Computed values

Task: estimate the r2SCAN+U result for CrSb2O6 in P-3, trigonal.
Answer: G-modulus 88 GPa and Young modulus 226 GPa

Q: What does DFT (r2SCAN) give for Ba3In2WO9 in P-3m1?
A: The G-modulus is 76 GPa and the Young modulus is 194 GPa.

Task: estimate the r2SCAN+rVV10 result for ordered In0.5Al0.5O in R-3m, rhombohedral.
Answer: G-modulus 103 GPa and Young modulus 258 GPa

Task: estimate the r2SCAN+rVV10 result for Ir2SiTe3 in P2_1, monoclinic.
Answer: G-modulus 92 GPa and Young modulus 227 GPa

Task: estimate the r2SCAN+rVV10 result for CuMgF6 in P-1.
Answer: G-modulus 33 GPa and Young modulus 82 GPa

Q: What does DFT (PBEsol) give for rock-salt cadmium(II) sulfide?
A: The G-modulus is 39 GPa and the Young modulus is 100 GPa.
As measured, CdS (hexagonal, P63mc) has a shear modulus of 15 GPa (polycrystal, 293 K) and a Young's modulus of 42 GPa (polycrystal, 293 K).

Task: estimate the DFT (r2SCAN) result for TaNbWOs in F-43m, cubic.
Answer: G-modulus 137 GPa and Young modulus 352 GPa

Task: estimate the DFT (r2SCAN) result for Sc37Si30S7 in C2/m, monoclinic.
Answer: G-modulus 53 GPa and Young modulus 132 GPa

Q: What does DFT (r2SCAN) give for SiS2 (silicon(IV) sulfide) in I4_1/acd, tetragonal?
A: The G-modulus is 14 GPa and the Young modulus is 32 GPa.

Task: estimate the DFT (r2SCAN) result for Hf5NbS8 in Pm, monoclinic.
Answer: G-modulus 45 GPa and Young modulus 115 GPa

Q: What does DFT (r2SCAN) give for CsIr4Ga2Si2 in P4/mmm, tetragonal?
A: The G-modulus is 50 GPa and the Young modulus is 120 GPa.

Q: What does r2SCAN+D4 give for Sb2As2OSe2S3 in P2_1, monoclinic?
A: The G-modulus is 13 GPa and the Young modulus is 31 GPa.

Q: What does r2SCAN+D4 give for BiSbO2S in P2_1/c, monoclinic?
A: The G-modulus is 21 GPa and the Young modulus is 52 GPa.

Task: estimate the DFT (r2SCAN) result for ScAu2Al in Cmcm, orthorhombic.
Answer: G-modulus 36 GPa and Young modulus 98 GPa

Task: estimate the DFT (r2SCAN) result for TiTa2N3 in P6_3/mmc, hexagonal.
Answer: G-modulus 210 GPa and Young modulus 520 GPa

Q: What does DFT (r2SCAN) give for Ti2TaRe2Au2 in I4/mmm, tetragonal?
A: The G-modulus is 104 GPa and the Young modulus is 270 GPa.

Task: estimate the DFT (r2SCAN) result for ZrTa2C3 in Fddd, orthorhombic.
Answer: G-modulus 217 GPa and Young modulus 526 GPa

Task: estimate the r2SCAN+rVV10 result for Cs2YBiS4 in P2/c, monoclinic.
Answer: G-modulus 26 GPa and Young modulus 65 GPa

Q: What does DFT (r2SCAN) give for Y4Zr3O12 in P-1?
A: The G-modulus is 81 GPa and the Young modulus is 210 GPa.

Q: What does DFT (r2SCAN) give for Ti2MnCo3 in R-3m, rhombohedral?
A: The G-modulus is 73 GPa and the Young modulus is 189 GPa.

Q: What does DFT (r2SCAN) give for Bi2Ge2O7 in Fd-3m, cubic?
A: The G-modulus is 87 GPa and the Young modulus is 228 GPa.

Q: What does r2SCAN+rVV10 give for MoZn4In7Sn4Sb15Br in P1?
A: The G-modulus is 21 GPa and the Young modulus is 55 GPa.

Task: estimate the r2SCAN+rVV10 result for MgInO(PO4) in P-1, triclinic.
Answer: G-modulus 61 GPa and Young modulus 156 GPa

Q: What does DFT (r2SCAN) give for W5Re2C7 in Amm2, orthorhombic?
A: The G-modulus is 308 GPa and the Young modulus is 741 GPa.

Task: estimate the r2SCAN+rVV10 result for In4Se3 in R-3m.
Answer: G-modulus 18 GPa and Young modulus 49 GPa
As measured, In4Se3 (Pnnm) has a Young's modulus of 47 GPa (ultrasonic pulse-echo).

Q: What does DFT-LDA give for Hf3TiPoTe in P4mm?
A: The G-modulus is 40 GPa and the Young modulus is 97 GPa.

Q: What does DFT (r2SCAN) give for In2SiO5 in Pnnm, orthorhombic?
A: The G-modulus is 47 GPa and the Young modulus is 125 GPa.

Task: estimate the DFT (r2SCAN) result for LiTaW3Te2S6 in P6_3/mmc, hexagonal.
Answer: G-modulus 33 GPa and Young modulus 81 GPa

Q: What does r2SCAN+rVV10 give for YGaS2 in R-3m, rhombohedral?
A: The G-modulus is 30 GPa and the Young modulus is 75 GPa.

Task: estimate the DFT (r2SCAN) result for Sr2NBr in R-3m.
Answer: G-modulus 31 GPa and Young modulus 77 GPa

Task: estimate the r2SCAN+rVV10 result for NdCoSi in P4/nmm, tetragonal.
Answer: G-modulus 44 GPa and Young modulus 110 GPa

Task: estimate the r2SCAN+U result for Ba2ZnNiO5 in P-62m, hexagonal.
Answer: G-modulus 47 GPa and Young modulus 119 GPa